GaB2N2P (P3m1), at 12 GPa by PBEsol -> lattice parameter a 2.949 angstrom, unit-cell parameter c 7.316 angstrom, crystal density 4.529 g/cm^3, average nearest-neighbor distance 1.719 angstrom, d_min(N–first shell) 1.538 angstrom, longest N–neighbour distance in the first coordination sphere 1.924 angstrom
Ta2NbCN2 (No. 8), Cm-ordered, unlike-pair fraction 44% by PET-OMat-S (machine-learned potential) -> ΔE relative to the Pm configuration -1.780 meV/atom
PbMoO5 (Amm2), on the lattice of SnMoO5 by PBE (remark: doubtful) -> DOS within ~0.2 eV of E_F 0.062 states/eV per atom
Ti (P6/mmm), +0.8% biaxial strain in the (11-20) plane by PBE -> V/N 17 Å3/atom [measured: unstrained Ti (P63/mmc): volume = 17.66 Å³/atom (diffraction)]
AgP3 (No. 221) by PET-OMat-S (machine-learned potential) -> V/N 16 Å3/atom
Fe2Ni (No. 12) by PBEsol -> lattice parameter a 12.93 angstrom, cell parameter along the b axis 2.447 angstrom, unit-cell parameter c 4.339 angstrom, crystal density 8.688 g/cm^3, average nearest-neighbor distance 2.447 angstrom, conventional unit cell angle β 108.4 deg
NaSn2 (No. 69) by PBE -> frequency of the lowest Γ-point optical mode (negative values denote imaginary frequencies) 29.19 cm⁻¹
iron selenide (FeSe), 2D sheet, -1.6% equibiaxial in-plane strain by PBEsol (remark: doubtful) -> calculated VBM–CBM gap 0.0 eV
L12 CuPt3, shear strain of +2.4% between the [110] and [001] directions by PBE -> DOS within ~0.2 eV of E_F 0.859 states/eV per atom, total energy per atom referenced to zero strain 2.624 meV/atom, shear component of the stress tensor 2.373 GPa
Sc2Ir5NiB2 (No. 127) by PBE -> net spin moment 0.1 μB/atom
TaS2, sheet by PBE (remark: without LO-TO splitting) -> ω_max(Γ) 385 cm⁻¹
gallium nitride (GaN), 2D sheet by HSE06 -> ionization potential (IP) 6.1 eV
BaGeO2, sheet, on the lattice of PbGeO2 by HSE06 -> electron affinity 1.0 eV
WMoO6 (Amm2) by GW (G0W0 from PBE) -> calculated VBM–CBM gap 2.3 eV
In2AsSb (No. 115) by PET-MAD-S 1.6 (machine-learned potential) -> V/N 32 Å3/atom
Ni5CuAl6 (No. 65), shear strain of +2.4% between the [001] and [100] directions by EAM (force field) -> total energy per atom referenced to zero strain 1.526 meV/atom, shear component of the stress tensor 1.523 GPa